| Crystal | Space group | Case | expt. | Functional | Remark | Result |
|---|---|---|---|---|---|---|
| Hf5ZrAl2C2 | Amm2 | - | - | hybrid DFT (HSE06) | - | calculated band-gap energy 0.00 eV |
| ErFe2Si2 | I4/mmm | (100) surface, 7.8 Å film | - | PBEsol+DMFT | 4f levels left out | calculated band-gap energy 0.00 eV |
| hexagonal Ti3Pd3SiGe2 | P-62m, #189 | - | - | DFT (r2SCAN) | - | density of states within about 0.4 eV of the Fermi energy 0.584 states/eV per atom; alloy formation enthalpy from the P-62m parent compounds TiPdGe and TiPdSi -10.74 meV atom⁻¹ |
| rock-salt CaTe | Fm-3m | - | bulk modulus 41.8 GPa (high-pressure X-ray diffraction) | DFT (r2SCAN) | - | bulk modulus B0 40 GPa |
| rhombohedral Pb2ZrNbO6 | R3m, #160 | bismuth at the lead position (site 1 of 2), substituted fraction x = 1/8 | - | DFT (LDA) | doubtful: it includes the strain energy of another functional's geometry | substitutional energy 1.61 eV |
| monoclinic Sr2ZnIn2 | C2/m, #12 | neutral missing strontium atom (8-fold site), calculated in a cell of 30 atoms | - | DFT (r2SCAN) | - | mean outward NN displacement Δr around the defect -0.030 Å; maximum host-atom displacement 0.277 Å |
| rhombohedral Zn2In2S5 | R3m, #160 | 2D sheet, N = 2 layers | - | rev-vdW-DF2 | - | cleavage energy 0.78 J/m2 |
| orthorhombic Sr2Rh5Zn5 | Pmmm, #47 | - | - | DFT-PBEsol | - | density of states within about 0.4 eV of the Fermi energy 0.633 states/eV per atom |
| LaVO4 | I41/a | neutral O interstitial, 48-atom cell, from the pure elements | - | WC | doubtful: it includes the strain energy of another functional's geometry | E_f 1.09 eV |
| In2Bi2S2SeTe3 | Imm2 | - | - | DFT (r2SCAN) | - | mean atomic volume 29.2 Å3/atom |
| Nb2WMo6 | C2/m | - | - | PET-OMAD-S (machine-learned potential) | - | frequency of the lowest Γ-point optical mode (negative values denote imaginary frequencies) 141.3 cm-1 |
| tetragonal Nb5Co | P4/mmm, #123 | - | - | DFT (r2SCAN) | - | a-axis lattice constant 3.238 Å; c lattice constant 9.531 Å; density 8.700 g/cm3; average nearest-neighbor distance 2.767 Å; average nearest-neighbor distance around Co (CN = 8) 2.708 Å |
| cubic TiTaNbIr(110) surface | F-43m, #216 | slab thickness = 6.7 Å | - | DFT (r2SCAN) | - | work function φ 4.47 eV |
| rhombohedral Lu3AlO6 | R-3, #148 | neutral missing aluminum atom (site 2 of 2), calculated in a cell of 40 atoms | - | r²SCAN+D4 | - | total spin magnetic moment of the cell 3 μ_B; highest spin moment of any atom 0.243 μ_B |
| orthorhombic ErZn2 | Imma, #74 | - | - | hybrid DFT (HSE06) | - | net spin moment 1.04 Bohr magnetons per atom |
| monoclinic Ga3InSe2S2 | Cm, #8 | - | - | rev-vdW-DF2 | - | a-axis lattice constant 6.520 Å; cell length b 3.766 Å; c lattice constant 16.02 Å; density 4.609 g/cm3; average nearest-neighbor distance 2.465 Å; average nearest-neighbor distance around In (CN = 4) 2.543 Å |